PBE run on CaTe2 (Pnnm) finished: density = 4.33 g/cm³, energy above competing phases = 118 meV/atom, cohesive energy = 3.23 eV/atom
r²SCAN run on Os3GdB2 (P6/mmm) finished: shear modulus = 128 GPa, Young's modulus = 331 GPa
r²SCAN run on Ga4RhNiLi (P4/mmm) finished: volume = 14.1 Å³ per atom
r²SCAN run on Cd4Pt (I4/m) finished: computed band gap = 0.00 eV
r2SCAN+rVV10 run on PtNaRbS2 (Cmc2_1) finished: density = 5.23 g/cm³, energy above competing phases = 35 meV/atom, cohesive energy = 3.87 eV/atom
r2SCAN+rVV10 run on ordered Rb0.5Na0.5VO3 (C2/c) finished: bulk modulus = 41 GPa
r²SCAN run on MoTaN2 (Pmmn) finished: shear modulus = 247 GPa, Young's modulus = 599 GPa
r2SCAN+U run on Co2NaF6 (P1) finished: formation energy = -2.41 eV per atom
r2SCAN+rVV10 run on VSi2O6 (C2/m) (remark: the magnetic order is undecided) finished: largest atomic moment = 0.87 μB, magnetisation = 0.11 T, lead of parallel spins over the best other order = 0.0 meV per magnetic atom
r2SCAN+rVV10 run on thorium nitride iodide (ThNI) (P-3m1) finished: volume = 27.7 Å³ per atom
r2SCAN+rVV10 run on CdCu2O4 (P2/c) finished: magnetic moment = 0.00 μB per atom
r2SCAN+U run on V2LaCaO6 (P-1) finished: volume = 11.5 Å³ per atom
r²SCAN run on NiSr2N2 (I4/mmm) finished: largest atomic moment = 1.06 μB, magnetisation = 0.00 T, lead of parallel spins over the best other order = -48 meV per magnetic atom
r2SCAN+U+rVV10 run on Li7V2O2Cl9 (Immm) finished: density = 2.53 g/cm³, energy above competing phases = 19 meV/atom
HSE06 run on cubic antiperovskite BiCa3N finished: volume = 23.4 Å³ per atom; vs experiment: volume 23.36 Å³/atom (diffraction)
HSEsol run on ordered CsMg0.5Hg0.5F3 (Fm-3m) finished: computed least direct gap = 5.09 eV, computed band gap with spin-orbit coupling = 4.99 eV, density = 6.21 g/cm³, energy above competing phases = 1 meV/atom
PBE run on SnInKS4 (P2/m) finished: volume = 27.7 Å³ per atom
r²SCAN run on Pt5SrTe (P4/mmm) finished: bulk modulus = 141 GPa
r2SCAN+rVV10 run on ordered Hg0.5Cd0.5Te (R3m) finished: density = 6.80 g/cm³, energy above competing phases = 2 meV/atom, cohesive energy = 2.10 eV/atom
r²SCAN run on zinc tetracyanoplatinate (ZnPt(CN)4) (P4/nmm) finished: density = 3.38 g/cm³, energy above competing phases = 240 meV/atom, cohesive energy = 5.57 eV/atom
r²SCAN run on CoSrN (P4_2/mmc) finished: formation energy = -0.58 eV per atom
r²SCAN run on α-MnAs (P63/mmc) finished: shear modulus = 45 GPa, Young's modulus = 110 GPa
r²SCAN run on Co8Fe5Mn3 (R-3m) finished: density = 8.27 g/cm³, energy above competing phases = -2 meV/atom, cohesive energy = 4.65 eV/atom, states at Fermi level = 0.16 per eV per atom
PBE run on Mn5Zn3O12 (P1) finished: formation energy = -1.59 eV per atom
r²SCAN run on PbPd2Ti2 (P4/mbm) finished: magnetic moment = 0.00 μB per atom
r²SCAN run on Al4Fe8Ce (I4/mmm) finished: magnetic moment = 1.41 μB per atom
r2SCAN+rVV10 run on PdSiBr7 (P-1), no spin finished: volume = 30.8 Å³ per atom
r²SCAN run on Al2IrRh (P4/mmm) finished: formation energy = -1.10 eV per atom
PBE0 run on cubic perovskite cesium magnesium fluoride finished: computed band gap = 9.77 eV
r²SCAN run on Be3V2Si (R-3m) finished: magnetic moment = 0.00 μB per atom
r2SCAN+rVV10 run on Li2Ba3Cd2S6 (R-3m) finished: magnetic moment = 0.00 μB per atom
PBE run on Al3Pt6Si (Pmn2_1), no spin finished: shear modulus = 45 GPa, Young's modulus = 123 GPa